First-principles data

Crystal  Space group  System  Method  Remark  Maximum zone-center phonon frequency (no LO-TO splitting) [cm-1]  observed
MoSi2-type Ti2Pd  -  (100) in-plane biaxial strain of -4.5%  PET-OMat-S (machine-learned potential)  without LO-TO splitting  321  -
wolframite-type zinc molybdate  -  uniaxial strain ∥ [001]: +1.5%  HSE06 hybrid DFT  without LO-TO splitting  916  unstrained ZnMoO4 (P2/c): highest zone-centre phonon = 878 cm⁻¹ (powder, FT-Raman)
TiPdGeSi  #31  -  PET-MAD-S 1.6 (machine-learned potential)  without LO-TO splitting  363  -
K2CdSnS4  #82  at 2 GPa  r2SCAN meta-GGA  without LO-TO splitting  368  -